Simulation summary

At the MACE-MPA-0 (machine-learned potential) level, trigonal CuCo2Nb (P3m1, trigonal) shows a bulk modulus of 141 GPa.
According to PET-OMat-S (machine-learned potential), orthorhombic Rb2Ge2Cl3I3 (Pmmm, orthorhombic) has a bulk modulus of 21 GPa.
At the GGA-PBEsol level, hexagonal TaP (tantalum phosphide) (P-6m2, hexagonal) (in the unit cell of MoP) shows a bulk modulus of 312 GPa. In the lab, unstrained TaP (I41md) shows a bulk modulus of 225 GPa (synchrotron XRD in a diamond anvil cell).
According to GFN1-xTB (tight binding), zinc blende boron phosphide has a bulk modulus of 163 GPa. Experiment gives BP (F-43m) a bulk modulus of 165 GPa (cubic).
At the PET-OMat-S (machine-learned potential) level, tetragonal Tl3Ru (P4_2/mnm, tetragonal) shows a bulk modulus of 67 GPa.
According to GGA-PBE, tetragonal ordered Ga0.125Al0.875 (P4/mmm, tetragonal) has a bulk modulus of 70 GPa.
According to PET-OMat-S (machine-learned potential), tetragonal ZrGeSi4N8 (I-4, tetragonal) has a bulk modulus of 205 GPa.
At the WC level, hexagonal lithium phosphide shows a bulk modulus of 40 GPa. Experimentally, it has a bulk modulus of 30 GPa (hexagonal Na3As-type, powder, 300 K, XRD pressure-volume data).
According to SevenNet-0 (machine-learned potential), rhombohedral AlGaSc2O6 (R3, rhombohedral) has a bulk modulus of 178 GPa.
According to MACE-MPA-0 (machine-learned potential), Rb6PbO5 (I4mm) has a bulk modulus of 32 GPa.
At the PET-MAD-S 1.6 (machine-learned potential) level, SnSi2Ge3 (Cm) (Cm order with 44% unlike pairs) shows a bulk modulus of 66 GPa.
At the PET-OMat-S (machine-learned potential) level, rhombohedral Ni2CoTeO6 (R3, rhombohedral) shows a bulk modulus of 154 GPa.
According to SevenNet-l3i5 (machine-learned potential), trigonal PtZnRb2Cl6 (P-3m1, trigonal) has a bulk modulus of 17 GPa.
At the GGA-PBE level, trigonal Al2BAs3 (P3m1, trigonal) (in the unit cell of Ga2BAs3) shows a bulk modulus of 76 GPa.
At the GGA-PBEsol level, trigonal PbAs2O6 (P-31m, trigonal) shows a bulk modulus of 124 GPa.
At the MACE-MPA-0 (machine-learned potential) level, monoclinic NiPt2IrSi4 (Pm, monoclinic) shows a bulk modulus of 183 GPa.
According to SevenNet-l3i5 (machine-learned potential), NbTaCSi (R3m) has a bulk modulus of 179 GPa.
At the MACE-MPA-0 (machine-learned potential) level, PdPtNi6Si8 (Pm) shows a bulk modulus of 161 GPa.
At the PET-OMAD-S (machine-learned potential) level, trigonal Al2InAs2P (P3m1, trigonal) shows a bulk modulus of 65 GPa.
According to PBE+D3(BJ), CdI2-type nickel dioxide has a bulk modulus of 66 GPa.
According to revPBE, cubic ZrN (zirconium nitride) (Fm-3m, cubic) (in the unit cell of NbN) has a bulk modulus of 388 GPa. In the lab, unstrained ZrN (Fm-3m) shows a bulk modulus of 248 GPa.
At the PET-OMat-S (machine-learned potential) level, MgCl2 (P63/mmc) shows a bulk modulus of 35 GPa.
According to GGA-PBEsol, Ba2SrO3 (P-3m1) has a bulk modulus of 83 GPa.
At the GFN1-xTB (tight binding) level, trigonal Mo2WNbS8 (P3m1, trigonal) shows a bulk modulus of 56 GPa.